Computed values

LDA run on hcp Sc finished: V/N = 22.5 Å³/atom; vs measured: volume = 25.00 Å³/atom (diffraction)